Fe2P-type palladium silicide, at 7.5 GPa / r2SCAN / density of states within about 0.2 eV of the Fermi energy: 0.209 states/eV per atom
diamond-cubic Ge (Fd-3m) / LDA (remark: doubtful) / density of states within about 0.2 eV of the Fermi energy: 0.017 states/eV per atom
merenskyite (palladium ditelluride), at 8 GPa / revPBE / density of states within about 0.2 eV of the Fermi energy: 0.449 states/eV per atom / average band velocity magnitude at EF: 7.276 10⁵ m/s
IrCo7 (Fmmm, #69) / rev-vdW-DF2 / density of states within about 0.2 eV of the Fermi energy: 1.486 states/eV per atom / DOS spin polarization near EF: -34.03 % / maximum atom-resolved spin moment: 1.601 μ_B
WMoO6 (P4/mmm, #123), at 7.5 GPa / PBE (remark: doubtful) / density of states within about 0.2 eV of the Fermi energy: 0.074 states/eV per atom
bismuth-IV, -0.8% biaxial strain parallel to (001) / PBEsol / density of states within about 0.2 eV of the Fermi energy: 0.563 states/eV per atom / ΔE vs. the undeformed cell: 1.075 meV/atom / mean in-plane normal stress in the tension-positive convention: -0.582 GPa
Pr3CdC (Pm-3m, #221), in the Pr3AlC lattice / PBE / density of states within about 0.2 eV of the Fermi energy: 4.093 states/eV per atom / DOS spin polarization near EF: 75.38 % / maximum atom-resolved spin moment: 1.933 μ_B
ZrTiSe2Te2 (P2/m), -2.4% biaxial strain in the (001) plane, other dimensions held / LAK / density of states within about 0.2 eV of the Fermi energy: 0.245 states/eV per atom
CuSn4AuBi4 (C2, #5) / PBE / density of states within about 0.2 eV of the Fermi energy: 0.517 states/eV per atom
IrCoNiSi6 (P3m1), at 4.5 GPa / PBEsol / density of states within about 0.2 eV of the Fermi energy: 0.237 states/eV per atom
La2Lu2Si3 (P-6m2, #187), at 1.5 GPa / r2SCAN / density of states within about 0.2 eV of the Fermi energy: 1.058 states/eV per atom
HfTa2Nb2C5 (Imm2, #44), +1% biaxial strain parallel to (001) / LDA / density of states within about 0.2 eV of the Fermi energy: 0.305 states/eV per atom
Ni2CuSn (F-43m), at 8 GPa / SCAN / density of states within about 0.2 eV of the Fermi energy: 0.501 states/eV per atom / average band velocity magnitude at EF: 6.734 10⁵ m/s
Sn2AsI (Pmc21) / r²SCAN+rVV10 / density of states within about 0.2 eV of the Fermi energy: 0.164 states/eV per atom
Ru3Si (Fm-3m, #225) / revPBE / density of states within about 0.2 eV of the Fermi energy: 1.283 states/eV per atom / average band velocity magnitude at EF: 2.429 10⁵ m/s / DOS spin polarization near EF: 8.06 % / maximum atom-resolved spin moment: 0.991 μ_B
GaHg (P213, #198) / rev-vdW-DF2 / density of states within about 0.2 eV of the Fermi energy: 0.446 states/eV per atom
La2FeScO6 (P4/mmm, #123), in the La2FeAlO6 lattice / PBE / density of states within about 0.2 eV of the Fermi energy: 0.261 states/eV per atom / DOS spin polarization near EF: -75.82 % / maximum atom-resolved spin moment: 2.025 μ_B
Zn3CTe (Pmmm, #47), at 16 GPa / PW91 / density of states within about 0.2 eV of the Fermi energy: 0.194 states/eV per atom
W2In2PC (Amm2, #38) / PBEsol / density of states within about 0.2 eV of the Fermi energy: 0.532 states/eV per atom
In2Ag3Sn2 (C2/m, #12), [100], [010] shear strain component = +0.75% / LDA / density of states within about 0.2 eV of the Fermi energy: 0.352 states/eV per atom
Nb2Zr3N5 (R-3m, #166), in the Hf2Zr3N5 lattice / PBE / density of states within about 0.2 eV of the Fermi energy: 0.409 states/eV per atom
MgCu2-type BaRh2 / LDA / density of states within about 0.2 eV of the Fermi energy: 1.299 states/eV per atom
KHg4As3 (P4/mmm, #123) / PBE+D3(BJ) / density of states within about 0.2 eV of the Fermi energy: 0.352 states/eV per atom
iron(II) iodide, two-dimensional (2D) nanosheet / r2SCAN / density of states within about 0.2 eV of the Fermi energy: 0.962 states/eV per atom / DOS spin polarization near EF: -100 % / maximum atom-resolved spin moment: 3.519 μ_B
ZrWC2 (R-3m, #166) / r2SCAN / density of states within about 0.2 eV of the Fermi energy: 0.272 states/eV per atom / average band velocity magnitude at EF: 6.176 10⁵ m/s
CuSe (P42/mmc) / PBE / density of states within about 0.2 eV of the Fermi energy: 0.361 states/eV per atom / average band velocity magnitude at EF: 7.180 10⁵ m/s
TaNbAsP (Imm2), -1.2% biaxial strain in the (010) plane / r2SCAN / density of states within about 0.2 eV of the Fermi energy: 0.150 states/eV per atom / average band velocity magnitude at EF: 3.534 10⁵ m/s / ΔE vs. the undeformed cell: 4.452 meV/atom / mean in-plane normal stress in the tension-positive convention: -3.517 GPa
RbNb2O5 (Cmmm, #65), -0.75% biaxial strain parallel to (001) / rev-vdW-DF2 / density of states within about 0.2 eV of the Fermi energy: 0.207 states/eV per atom / ΔE vs. the undeformed cell: 1.949 meV/atom / mean in-plane normal stress in the tension-positive convention: -3.307 GPa
K2PbCuCl6 (Fm-3m) / revPBE (remark: doubtful) / density of states within about 0.2 eV of the Fermi energy: 0.239 states/eV per atom
Ru6Ge2Si (P-6, #174), biaxially strained by +1% in the (0001) plane, cell otherwise fixed / LDA / density of states within about 0.2 eV of the Fermi energy: 0.832 states/eV per atom / ΔE vs. the undeformed cell: 4.926 meV/atom / mean in-plane normal stress in the tension-positive convention: 5.469 GPa
PdNiTe4 (P2/m, #10) / PBE+D3(BJ) / density of states within about 0.2 eV of the Fermi energy: 0.484 states/eV per atom
Cu3Au-type MnPt3 / PBEsol / density of states within about 0.2 eV of the Fermi energy: 0.832 states/eV per atom / average band velocity magnitude at EF: 3.819 10⁵ m/s / DOS spin polarization near EF: 29.80 % / maximum atom-resolved spin moment: 3.597 μ_B [experiment: ordered moment 3.6 μB (for Mn, 77 K, neutron diffraction with magnetization)]